Calculations on ordered In0.125Ga0.875Se (P3m1, trigonal) (+1.2% [1-100]/[0001] shear strain) with PBE+D3(BJ) yield a calculated smallest direct gap of 0.646 eV.

Measurements on BaZn2As2 (Pnma) find a volume of 23.19 Å³/atom (diffraction). With SevenNet-0 (machine-learned potential), we obtain for β-BaZn2As2 a volume of 23.6 Å³ per atom.

Experiment gives TiSi2 (Fddd) a volume of 14.14 Å³/atom (diffraction). Calculations on TiSi2 (Fm-3m) with DFT-PBE yield a volume of 17.5 Å³ per atom.

Calculations on rock-salt ScBi with DFT-PBEsol yield a volume of 26.4 Å³ per atom.

Calculations on Y3C2Br (P-3m1, trigonal) (+0.75% isotropic strain within the (0001) plane) with PET-OMat-S (machine-learned potential) yield a lowest optical-branch frequency at the BZ center (negative for an imaginary mode) of 57.57 1/cm.

When SrTiO3 (Pm-3m) is measured, the electron mass is 1.3 m_e (density-of-states, degenerate n-type, Schottky barrier tunnelling). Calculations on cubic SrTiO3 (Pm-3m, cubic) with rSCAN yield an electron band mass of 0.60 m0.

Calculations on Cs2Zn3N2Te (P6/mmm, hexagonal) with HSE06@PBE yield a calculated energy gap of 0.96 eV.

Experiment gives LiBr (Fm-3m) a = 5.5 Å (rock-salt, powder X-ray diffraction) and a density of 3.46 g/cm³ (rock-salt). With DFT-PBEsol, we obtain for NaCl-type LiBr an a-axis lattice constant of 5.410 Å, a D_calc of 3.644 g/cm3 and a mean NN distance of 2.705 Å.

With PET-OMAD-S (machine-learned potential), we obtain for WTa3N4 (P-3m1, trigonal) a C44 of 228.3 GPa.

With DFT-PBE, we obtain for MgMn2Se4 (Fd-3m, cubic) (AFM, alternating (001) planes) a magnetic moment per atom of 0.00 Bohr magnetons per atom.

Calculations on AuMn (Pm-3m, cubic) with BLYP (remark: not the ground state) yield a volume of 17.4 Å³ per atom.

With DFT-PBEsol, we obtain for MgScAlO4 (R3m, rhombohedral) (at 4 gigapascals) a (V − V0)/V0 of -2.164 %.

As measured, Cs2SnCl6 (Fm-3m) has an optical gap of 4.89 eV (powder, diffuse reflectance). With PBE0@PBE, we obtain for vacancy-ordered double perovskite Cs2SnCl6 a calculated smallest direct gap of 4.811 eV.

With DFT (LDA), we obtain for Fe2CoGa (Fm-3m) a calculated energy gap of 0.00 eV.

Calculations on zeta-Ta4C3 with MACE-MPA-0 (machine-learned potential) yield an E_f of -0.62 eV per atom.

Experimentally, unstrained Nb2O2F3 (C2/c) has a volume of 12.79 Å³/atom (296 K, diffraction). Calculations on Nb2O2F3 (C2/c, monoclinic) (+1% isotropic strain within the (001) plane) with DFT-PBE yield a volume of 13.3 Å³ per atom.

Calculations on Sr2SnZrO6 (P4/mmm) with DFT-PBE (remark: doubtful) yield a directionally averaged hole effective mass (harmonic mean) of 1.374 m0.

Calculations on a free-standing 2D crystal of MoReS4 (εyy = +1%, other strain components zero, y in-plane and ⊥ shortest lattice vector) with PET-OMAD-S (machine-learned potential) yield a strain-induced change in total energy of 0.927 meV/atom and a 2D uniaxial stress σ (positive in tension) of 1.045 N/m.

Calculations on a sheet of TiGeS2Se2 with revPBE yield an electron work function of 5.86 eV.

With LDA+U, we obtain for GeSiO4 (P63) a calculated energy gap of 4.53 eV.

With DFT (r2SCAN), we obtain for RuNi (R-3m, rhombohedral) (+1% isotropic strain within the (0001) plane) an a-axis lattice constant of 2.627 Å, a unit cell dimension c of 12.42 Å, a D_calc of 10.72 g/cm3, a mean NN distance of 2.566 Å, a d_min(Ru–first shell) of 2.566 Å and a maximum distance from Ru to its first-shell neighbors of 2.627 Å.

With DFT-PBE, we obtain for Nb2CN (Imm2, orthorhombic) (+3% isotropic strain within the (010) plane) a density of states within about 0.2 eV of the Fermi energy of 0.555 states/eV per atom, an average vF of 3.245 10⁵ m/s, a strain-induced change in total energy of 38.89 meV/atom and a direction-averaged in-plane stress σip (positive for tension) of 17.67 GPa.

With DFT-PBE, we obtain for Rb2NaFeF6 elpasolite a max. atomic spin moment ms of 4.152 μ_B.

Calculations on In4GaAlAs6 (P3m1) with PET-OMAD-S (machine-learned potential) (remark: without LO-TO splitting) yield a highest optical phonon frequency at Γ of 349 1/cm.

When MgAu (Pm-3m) is measured, the volume is 17.48 Å³/atom (diffraction). Calculations on CsCl-type MgAu with DFT-PBE yield a volume of 18.1 Å³ per atom.

With r2SCAN+D4, we obtain for B2 ErZn (Pm-3m, cubic) (uniaxial strain ε = +1% along [110]) a volume of 21.8 Å³ per atom.

Calculations on ordered Co2Si0.75Ge0.25 (Pm, monoclinic) with DFT-PBEsol yield a magnetic moment per atom of 0.15 Bohr magnetons per atom.

Calculations on Ba3VRhO6 (C2/c, monoclinic) with PBE+U yield a calculated E_CBM − E_VBM over the mesh k-points only (may exceed the true Eg, taken as 0 if below 0.1 eV) of 1.76 eV.

Calculations on Ti3SiSe8 (C2/m) with SevenNet-0 (machine-learned potential) yield an E_f of -0.80 eV per atom.

Calculations on In3Cu5O4 (Cm, monoclinic) (at 6 gigapascals) with SCAN yield a calculated energy gap of 0.00 eV.

With DFT (LDA), we obtain for SnZrWSe6 (P3m1, trigonal) a density of states within about 0.2 eV of the Fermi energy of 0.240 states/eV per atom.

With GFN1-xTB (tight binding), we obtain for ordered Ge0.25Si0.75 (P-4m2, tetragonal) a Hill shear modulus of 42.60 GPa, a Young's modulus E in the Hill approximation of 108.7 GPa, a C11 of 144.3 GPa, a C12 of 38.48 GPa, a C13 of 60.19 GPa and a C33 of 122.0 GPa.